DFT results

Y2CdS4 in Fd-3m, on the lattice of Sc2CdS4; revTPSS; effective mass of electrons: 0.23 m0
GaO (gallium(II) oxide) in P41212; LDA; effective mass of electrons: 0.78 m0
corundum-type gallium sesquioxide, +2.4% (10-10) biaxial strain, out-of-plane dimension fixed; r²SCAN; effective mass of electrons: 0.23 m0 [measured: Ga2O3 (alpha (corundum, rhombohedral), R-3c): electron mass 0.316 m_e (film, along c, infrared ellipsometry)]
C6H11AuCl2S3 in P212121, uniaxially strained by +2% along [001], zero transverse strain; BEEF-vdW; effective mass of electrons: 2.97 m0
cadmium tin diphosphide chalcopyrite; HSE06; effective mass of electrons: 0.09 m0 [measured: electron mass 0.035 m_e (density-of-states)]
monoclinic scandium oxide fluoride, +2% (001) biaxial strain, out-of-plane dimension fixed; GGA-PBEsol; effective mass of electrons: 2.54 m0
C5H5ClIAs in P21/m, external pressure of 1 GPa; PBEsol+D3(BJ) (remark: doubtful); effective mass of electrons: 1.63 m0
C6H3Cl3 in C2/c, external pressure of 4 GPa; HSE06+D3; effective mass of electrons: 2.26 m0
CdPb4S4Te in I4/m; r²SCAN; effective mass of electrons: 0.23 m0
SnWO5 in C2, +1% uniaxial strain along [010]; LDA; effective mass of electrons: 1.21 m0
ordered MgS0.25Se0.5Te0.25 in Aem2; GGA-PBEsol; effective mass of electrons: 0.22 m0
HgPb3SSe3 in Cm; r²SCAN; effective mass of electrons: 0.24 m0
R-diniobium pentoxide in C2/m, (010)-plane biaxial strain: -2%; TASK; effective mass of electrons: 0.61 m0 [measured: Nb2O5 (α): electron mass 4 m_e (oxygen-deficient, n-type, Seebeck effect)]
InSeBr (indium selenobromide) in P3m1; LDA; effective mass of electrons: 0.15 m0
ordered Cd0.6Zn0.4Se0.6Te0.4 in Cm; vdW-DF-cx; effective mass of electrons: 0.07 m0
Al2O5Sr2 in P4/mmm; LDA; effective mass of electrons: 0.44 m0